Simulation summary

Calculations on rhombohedral RbLaO2 [R-3m, #166] with PET-OMAD-S (machine-learned potential) (remark: without LO-TO splitting) yield a top optical phonon of 393 cm⁻¹.

With DFT-PBEsol, we obtain for rhombohedral NaNGeO [R3m, #160] (remark: doubtful; without LO-TO splitting) a top optical phonon of 1012 cm⁻¹.

With DFT-PBEsol, we obtain for TiCu2Pt [Fm-3m] (remark: without LO-TO splitting) a top optical phonon of 248 cm⁻¹.

Calculations on beta-cristobalite silicon dioxide [I-42d, #122] (+1% biaxial strain parallel to (001)) with DFT-PBEsol (remark: without LO-TO splitting) yield a top optical phonon of 1117 cm⁻¹. In the lab, unstrained SiO2 (P42/mnm) shows a highest zone-centre phonon of 966.2 cm⁻¹ (Raman).

With DFT-PBEsol, we obtain for rhombohedral TiMoVC2 [R3m, #160] (remark: without LO-TO splitting) a top optical phonon of 690 cm⁻¹.

With DFT (r2SCAN), we obtain for cubic Mg2Si (magnesium silicide) [Fm-3m, #225] (-1.5% biaxial strain parallel to (001)) (remark: without LO-TO splitting) a top optical phonon of 299 cm⁻¹. When unstrained Mg2Si (Fm-3m) is measured, the highest zone-centre phonon is 266.9 cm⁻¹ (300 K, infrared-active TO mode).

Calculations on hexagonal tantalum diboride (pressure: 3 GPa) with DFT-PBE (remark: without LO-TO splitting) yield a top optical phonon of 803 cm⁻¹.

Calculations on ferroselite (iron diselenide) (ε_[001] = +1%, uniaxial) with DFT-PBEsol (remark: without LO-TO splitting) yield a top optical phonon of 321 cm⁻¹.

Calculations on tetragonal LiCd2P2 [I4/mmm, #139] with DFT-PBEsol (remark: without LO-TO splitting) yield a top optical phonon of 261 cm⁻¹.

Calculations on defect chalcopyrite zinc gallium telluride [I-4, #82] with PET-OMAD-S (machine-learned potential) (remark: without LO-TO splitting) yield a top optical phonon of 213 cm⁻¹.

With DFT-PBEsol, we obtain for VZn3 [Pm-3m] (at 8 GPa) (remark: without LO-TO splitting) a top optical phonon of 305 cm⁻¹.

Calculations on hexagonal-diamond germanium (pressure: 6 GPa) with PET-OMAD-S (machine-learned potential) (remark: without LO-TO splitting) yield a top optical phonon of 311 cm⁻¹. Measurements on Ge (4-layer polytype, P63/mmc) at ambient pressure find a highest zone-centre phonon of 299 cm⁻¹ (powder, Raman).

With MACE-MPA-0 (machine-learned potential), we obtain for orthorhombic CaSTe4 [Cmcm, #63] (remark: without LO-TO splitting) a top optical phonon of 283 cm⁻¹.

With DFT-PBEsol, we obtain for tetragonal TaTiWC3 [I4mm, #107] (remark: without LO-TO splitting) a top optical phonon of 714 cm⁻¹.

With DFT-PBEsol, we obtain for B2 NiAl [Pm-3m] (remark: without LO-TO splitting) a top optical phonon of 304 cm⁻¹.

Calculations on tetragonal IrS2 (iridium(IV) sulfide) [P42/mnm, #136] with DFT-PBEsol (remark: without LO-TO splitting) yield a top optical phonon of 487 cm⁻¹.

Calculations on rhombohedral Ti2CAs [R-3m, #166] with MACE-MPA-0 (machine-learned potential) (remark: without LO-TO splitting) yield a top optical phonon of 517 cm⁻¹.

Calculations on hexagonal lanthanum(III) chloride [P63/m, #176] (-3% biaxial strain parallel to (0001)) with DFT-PBEsol (remark: without LO-TO splitting) yield a top optical phonon of 262 cm⁻¹. In the lab, unstrained LaCl3 (P63/m) shows a highest zone-centre phonon of 217 cm⁻¹ (Raman scattering).

With DFT-PBEsol, we obtain for B2 ScPt (remark: without LO-TO splitting) a top optical phonon of 168 cm⁻¹.

Calculations on B2 CoGa with DFT-PBE (remark: without LO-TO splitting) yield a top optical phonon of 229 cm⁻¹.

With PET-MAD-S 1.6 (machine-learned potential), we obtain for tetragonal Ga2AlNAs2 [I-4m2, #119] (remark: without LO-TO splitting) a top optical phonon of 489 cm⁻¹.

With DFT-PBEsol, we obtain for rhombohedral KYO2 [R-3m, #166] (remark: without LO-TO splitting) a top optical phonon of 470 cm⁻¹.

Calculations on tetragonal Ga2Ge [I4/mcm, #140] with MACE-MPA-0 (machine-learned potential) (remark: without LO-TO splitting) yield a top optical phonon of 144 cm⁻¹.

Calculations on CdAs2 [I4122] (at 1 GPa) with DFT-PBEsol (remark: without LO-TO splitting) yield a top optical phonon of 257 cm⁻¹.